Computed values

PET-OMat-S (machine-learned potential) run on RbNaLi2Te2 (P4mm) finished: cell volume per atom = 31 Å^3/atom
PET-OMat-S (machine-learned potential) run on LaZrC (Pmmn) finished: cell volume per atom = 23 Å^3/atom
OFR2 run on Ru2CoAl3 (P4/mmm) finished: cell volume per atom = 13 Å^3/atom
optB88-vdW+U run on Hg3S2Te (P3m1) finished: cell volume per atom = 30 Å^3/atom
HSEsol run on trigonal BaSi2, (0001) plane strained biaxially by +0.75% finished: cell volume per atom = 25 Å^3/atom [observed: unstrained BaSi2 (P-3m1): volume = 25.20 Å³/atom (diffraction)]
r²SCAN+rVV10 run on CoSn2 (I4/mcm) finished: cell volume per atom = 18 Å^3/atom [observed: volume = 18.42 Å³/atom (diffraction)]
PET-MAD-S 1.6 (machine-learned potential) run on GaAlSb2 (R3m) finished: cell volume per atom = 29 Å^3/atom
r²SCAN+D3(BJ) run on Ag2CdHfSe2Te2 (Fmm2) finished: cell volume per atom = 30 Å^3/atom
rMS-RPBEl run on TiNi2B2 (I4/mmm) finished: cell volume per atom = 9 Å^3/atom
BLYP run on omega-Ta (P6/mmm) finished: cell volume per atom = 19 Å^3/atom [observed: Ta (P-421m): volume = 18.34 Å³/atom (diffraction)]
r²SCAN run on α-SnS (Pnma), (001) plane strained biaxially by -0.75% finished: cell volume per atom = 25 Å^3/atom [observed: unstrained SnS (Pnma): volume = 24.54 Å³/atom (diffraction)]
HSE06+D3(BJ) run on SrBi2O4 (C2/m) finished: cell volume per atom = 17 Å^3/atom
r²SCAN+SOC run on Al4N2PAs (I-42m) finished: cell volume per atom = 15 Å^3/atom
HSE run on Ba6AlGaO10 (I-42m) finished: cell volume per atom = 17 Å^3/atom
GGA-PBEsol run on InScCu2O2Te2 (P4mm), at 5 GPa finished: cell volume per atom = 16 Å^3/atom
HSE run on Fr2BaSrF6 (Fm-3m), (111) plane strained biaxially by -1% finished: cell volume per atom = 24 Å^3/atom
MACE-MPA-0+D3(BJ) (machine-learned potential) run on In3BO3 (P63/m) (remark: doubtful: it relaxed to a cell whose proportions differ from the given one's by over 8%) finished: cell volume per atom = 17 Å^3/atom
LDA run on CSi3 (P-4m2) finished: cell volume per atom = 14 Å^3/atom
HSEsol run on Ba2InSn3 (Cm) finished: cell volume per atom = 32 Å^3/atom
r²SCAN+D3(BJ)-ATM run on CdAgCu (I4mm) finished: cell volume per atom = 16 Å^3/atom
r²SCAN+D3(BJ) run on Sr3Ga3Ge2SbO14 (P321), (0001) plane strained biaxially by +1.5% finished: cell volume per atom = 14 Å^3/atom
PET-OMat-S (machine-learned potential) run on CsKH2S2 (Pm), (100) plane strained biaxially by -2% finished: cell volume per atom = 28 Å^3/atom
rSCAN run on Nb2PtPd (P4/mmm) finished: cell volume per atom = 16 Å^3/atom
r²SCAN run on SnAu2Sb (Pm) finished: cell volume per atom = 22 Å^3/atom
EAM (force field) run on WNi4 (R-3m) finished: cell volume per atom = 12 Å^3/atom [observed: WNi4 (I4/m): volume = 11.67 Å³/atom (diffraction)]
AFQMC run on perovskite KZnF3 (Pm-3m), at 20 GPa finished: cell volume per atom = 11 Å^3/atom [observed: KZnF3 (Pm-3m) at ambient pressure: volume = 13.29 Å³/atom (diffraction)]
HSE run on Mg2Cd2Hg2TeS5 (C2), uniaxial strain ∥ [010]: -1.5% finished: cell volume per atom = 26 Å^3/atom
TM run on ZrTi2B2 (I4/mmm) finished: cell volume per atom = 13 Å^3/atom
r²SCAN run on ThTlInF6 (P-6), (0001) plane strained biaxially by +3% finished: cell volume per atom = 18 Å^3/atom
r²SCAN run on Na3LiTe2 (P-4m2) finished: cell volume per atom = 30 Å^3/atom
MACE-MPA-0 (machine-learned potential) run on Cu6Te3Se (R3) finished: cell volume per atom = 20 Å^3/atom
HSE run on Ca3BN3 (P4/mmm) finished: cell volume per atom = 15 Å^3/atom [observed: volume = 14.78 Å³/atom (diffraction)]